compound	symmetry	system	theory	remark	result	expt.
Sc3CrO6 (scandium chromium oxide)	R-3	temperature: 300	r²SCAN	without scattering by spins	lattice contribution to the thermal conductivity at 300 K, maximized over direction (Boltzmann equation, r2SCAN functional) 19.52 W m⁻¹ K⁻¹; isotope-pure κ_ph at T = 300 K, averaged over directions (BTE, r2SCAN) 18.83 W m⁻¹ K⁻¹; lattice thermal conductivity along the a axis at 300 K from the Boltzmann transport equation with r2SCAN 19.52 W m⁻¹ K⁻¹; κ_L along b at 300 K (r2SCAN, phonon BTE) 19.52 W m⁻¹ K⁻¹; c-axis lattice thermal conductivity at 300 K from the Boltzmann transport equation with r2SCAN 17.35 W m⁻¹ K⁻¹	-
K2AgIrBr6 (potassium silver iridium bromide)	P-3m1	-	HSE06	-	calculated energy band gap 2.8 eV	-
V5C2 (vanadium carbide)	P-1	(10-1) facet	r²SCAN	-	work function φ 3.5 eV	-
Gd3As2Te	C2/m	temperature: 300	r²SCAN	-	four-phonon scattering rate of heat-carrying phonons normalized to their total rate at 300 K (Boltzmann equation, r2SCAN functional) 6.1 %; κ-weighted median phonon MFP (r2SCAN, BTE, 300 K) 71.8 nm	-
Pd-In-Sn compound PdInSn2	Cmce	(111) facet	r²SCAN+rVV10	-	work function φ 4.3 eV	-
PbVO3 (lead vanadium oxide)	P4mm	-	r²SCAN+U	-	MFP above which phonons contribute half of κ_L at 300 K from the Boltzmann transport equation with r²SCAN+U 83.8 nm; r2SCAN+U BTE 4ph share of heat-carrying phonon scattering at T = 300 K 9.1 %; r2SCAN+U isotope effect P = κ_pure/κ_nat − 1 on the lattice thermal conductivity at 300 K 0.3 %	-
La6ZnSi2 (lanthanum zinc silicide)	Immm	(101) facet	r²SCAN	-	specific surface energy 0.8 J/m2	-
LaTb2Se4	Cmcm	-	r²SCAN+rVV10	-	average volume per atom 27 Å³ per atom	-
Cs4Ti3S14 (cesium titanium sulfide)	C2/c	-	r²SCAN+rVV10	-	average volume per atom 27 Å³ per atom	volume 26.74 Å³/atom (153 K, diffraction)
Hf3Al3N (hafnium aluminum nitride)	Fd-3m	(110) facet	r²SCAN	-	specific surface energy 1.9 J/m2	-
Be2Sn2As3P	C2	-	r²SCAN	-	mass density 4.91 g cm⁻³; energy above the convex hull of competing phases 3 meV per atom; cohesive energy 3.52 eV per atom	-
Ho2AgO4 (holmium silver oxide)	Cmce	-	HSE06	4f levels left out	calculated smallest valence-to-conduction band separation at the same k-point 1.56 eV	-